Simulation summary

We ran PBEsol on InGaN2 (P3m1) (-1.5% uniaxial strain along [1-100]) and found that its wavenumber of the lowest-lying optical phonon at the Brillouin zone centre (negative if imaginary) is 103.7 cm^-1. When TlAlBi2 (#123) is calculated with PET-OMAD-S (machine-learned potential), the C44 is 15.43 GPa, the Poisson's ratio (Voigt–Reuss–Hill average) is 0.386, the longitudinal sound speed in the polycrystalline material is 2.599 km/s, the polycrystalline transverse sound velocity is 1.121 km/s and the Θ_D (elastic) is 125.1 K. When SrAl2ZrO6 (#155) is calculated with HSE06, the calculated direct band gap is 5.156 eV. We ran PBEsol0 on In3P2Sb (C222) (remark: doubtful: it includes the strain energy of another functional's geometry) and found that its relative energy vs. I-4m2 ordering is 6.936 meV per atom. When HgBa2CuO4 (#123) (+1.5% uniaxial deformation along [100], cell otherwise fixed) is calculated with PBEsol, the calculated band gap is 0.00 eV. When Pb2NCl (#166) is calculated with PET-MAD-S 1.6 (machine-learned potential), the volume per atom is 22.9 Å^3/atom. We ran rev-vdW-DF2 on FeC2N2O2 (#12) and found that its largest on-site spin moment is 3.521 μ_B. When Ba2SrTi3O9 (Pmm2) (+2% uniaxial strain along [010]) is calculated with PBE0, the calculated direct band gap is 4.443 eV. We ran r2SCAN on cubic KCdF3 (#221) and found that its isotropic shear modulus μ (Hill approximation) is 23.99 GPa, its modulus of elasticity (Hill average) is 64.23 GPa, its C11 is 131.6 GPa, its C12 is 33.66 GPa, its C44 is 14.23 GPa and its Poisson's ratio (Voigt–Reuss–Hill average) is 0.339. When Li2ZrF6 (P-31m) is calculated with WC (remark: doubtful), the harmonic mean of the directional hole effective masses is 2.222 m₀. We ran HSE06 on cubic EuTiO3 and found that its largest on-site spin moment is 6.671 μ_B. We ran PBE on W (#229) and found that its density of states within about 0.2 eV of the Fermi energy is 0.447 states/eV per atom, its mean magnitude of the group velocity on the Fermi surface is 8.242 10⁵ m/s, its isotropic shear modulus μ (Hill approximation) is 148.6 GPa, its modulus of elasticity (Hill average) is 384.1 GPa, its C11 is 518.5 GPa and its C12 is 203.5 GPa. When W (Im-3m) is measured, the shear modulus is 160.6 GPa (bcc), the Young's modulus is 407 GPa (bcc, 298 K), the C11 is 523.5 GPa (295 K, ultrasonic interferometry) and the C12 is 199 GPa (single crystal, 298 K). We ran SevenNet-l3i5 (machine-learned potential) on Mn3Co3GaSi (#99) (remark: doubtful: it relaxed to a cell whose proportions differ from the given one's by over 8%) and found that its volume per atom is 11.4 Å^3/atom. When Si8CGe7 (#38) (uniaxial strain ∥ [100]: -1%) is calculated with r2SCAN, the volume per atom is 19.5 Å^3/atom. We ran PBE on MgFe2O4 (Fd-3m) (on the lattice of MnFe2O4) and found that its density of states within about 0.4 eV of the Fermi energy is 0.643 states/eV per atom, its spin polarization around the Fermi energy is 0.11 % and its largest on-site spin moment is 3.861 μ_B. As measured, MgFe2O4 (spinel, Fd-3m) has an ordered moment of 3.89 μB (for Fe, Fe3+ on tetrahedral A site, 14 mol% Mg on A sites, neutron diffraction). We ran r2SCAN on Hf2Al3C4 (#194) and found that its volume per atom is 11.7 Å^3/atom.